Computed values

formula  space group  case  theory  calculated band gap [eV]  experimental value
ordered AlP$_{0.5}$As$_{0.25}$Sb$_{0.25}$  P$\bar{4}$2m  -  GW (G0W0 from PBE)  1.13  -
B$_{2}$O$_{3}$-I  -  -  HSE06@PBE  8.52  band gap 9.0 eV (α, hexagonal)
LuTaO4  Cmmm  -  hybrid DFT (HSE06)  4.24  -
Ge$_{2}$V$_{2}$O$_{5}$  P$\bar{3}$m1  -  DFT (r2SCAN)  0.00  -
ordered Na$_{0.25}$Li$_{1.75}$O  Cm  ε$_{biax}$ = -0.5% in the (010) plane  revTPSS  4.39  -
diamond cubic Si  Fd-3m  -  GW (G0W0 from PBE)  1.07  band gap 1.1 eV (bulk)
Sc$_{2}$SeTe$_{2}$  -  atomically thin sheet, uniaxial strain of -2.4% in the sheet plane, transverse to the shortest primitive vector  hybrid DFT (HSE06)  1.09  -
ordered Sn$_{0.5}$Ge$_{0.25}$Si$_{0.25}$O$_{2}$  Pm  -  HSE06@PBE  2.94  -
ordered CuGa$_{0.5}$Al$_{0.5}$O$_{2}$  P$\bar{3}$m1  -  hybrid DFT (HSE06)  2.91  CuGa0.5Al0.5O2 (alloy, R-3m): band gap 2.84 eV (optical absorption)
ordered Si$_{0.5}$Ge$_{0.5}$  R3m  -  DFT (PBE)  0.51  Si0.5Ge0.5 (alloy, amorphous): optical gap 1.43 eV (film, hydrogenated a-Si,Ge:H, about 50 at.% Ge, magnetron sputtered, Tauc plot)
ordered Cd$_{0.25}$Zn$_{0.75}$S$_{0.5}$Se$_{0.5}$  P3m1  ε$_{biax}$ = -2.4% in the (0001) plane  HSE06@PBE  1.47  -
ordered Mg$_{0.5}$Cd$_{0.5}$S$_{0.5}$Se$_{0.5}$  Pmm2  ε$_{biax}$ = -3% in the (001) plane  DFT (PBEsol)  1.53  -
SnSi2CGe2  P3m1  -3% uniaxial strain along [0001], other dimensions held  DFT (r2SCAN)  0.00  -
wurtzite AlAs  P63mc  -  GW (G0W0 from PBE)  2.41  AlAs (F-43m): band gap 2.15 eV (300 K)
Ta$_{3}$Si  Pm$\bar{3}$n  constrained to the V$_{3}$Si lattice  WC  0.00  unstrained Ta3Si (A15, Pm-3n): band gap 0 eV (a metal, no gap)
ordered Mg$_{0.5}$Hg$_{0.5}$S  P$\bar{4}$m2  -  GW (G0W0 from PBE)  1.98  -
W$_{2}$HfTa$_{2}$C$_{5}$  C2/m  -  DFT (LDA)  0.00  -
Ti$_{2}$ZrPb$_{3}$O$_{9}$  Pm  +1.6% [001] uniaxial strain, lateral dimensions fixed  DFT (PBEsol)  2.05  -
ordered GaSe$_{0.5}$S$_{0.5}$  -  atomically thin sheet, +1% in-plane biaxial strain  HSE06@PBE  2.64  -
cubic perovskite TiSrO$_{3}$  -  +3% [111] uniaxial strain, lateral dimensions fixed  GW (G0W0 from PBE)  3.03  unstrained TiSrO3 (cubic perovskite, Pm-3m): band gap 3.2 eV
ordered In$_{0.25}$Ga$_{0.25}$Al$_{0.5}$Sb  P3m1  ε$_{biax}$ = -3% in the (0001) plane  DFT (r2SCAN)  0.56  -
Al$_{6}$Se$_{7}$  P2$_{1}$/m  ε$_{biax}$ = +1% in the (100) plane  DFT (PBE)  0.00  -
Ag$_{2}$CaGeO$_{4}$  I$\bar{4}$2m  -  DFT (r2SCAN)  0.77  -
ordered Sc$_{0.5}$Al$_{0.5}$N  P4/mmm  +2% [100] uniaxial strain, lateral dimensions fixed  B3LYP  2.25  -
CsLiMoS4  F-43m  -  DFT (PBEsol)  1.54  -
AlBN$_{2}$  P3m1  -  GW (G0W0 from PBE)  5.60  -
InCu$_{2}$ScO$_{4}$  P$\bar{3}$m1  -  GW (G0W0 from PBE)  1.81  -
Ga$_{2}$Pd$_{3}$Ti$_{3}$B  Amm2  constrained to the Ti$_{3}$Ni$_{3}$Ga$_{2}$B lattice  DFT (r2SCAN)  0.00  -
CuAl  Pm$\bar{3}$m  -  LAK  0.00  CuAl (C2/m): band gap 0 eV (metallic, no gap)
HfCr2N3  I4/mmm  on the lattice of HfTi2N3  DFT (PBEsol)  0.00  -
Pt$_{2}$SnS$_{3}$Se$_{3}$  P3m1  +1.5% [11$\bar{2}$0] uniaxial strain, lateral dimensions fixed  r²SCAN+D3(BJ)  0.58  -
Ge$_{2}$N$_{2}$O  Cc  +0.5% uniaxial strain parallel to [010]  DFT (PBEsol)  2.48  -